DFT results

Cd4ZnTe5 [Imm2] by GW (G₀W₀@r2SCAN) => calculated E$_{g}$ (direct) 1.661 eV [measured: Cd4ZnTe5 (alloy, F-43m): band gap 1.57 eV (300 K, optical transmission cut-on)]
GeSi9 [Imm2], on the lattice of SnSi9 by evGW@r2SCAN => calculated E$_{g}$ (direct) 1.449 eV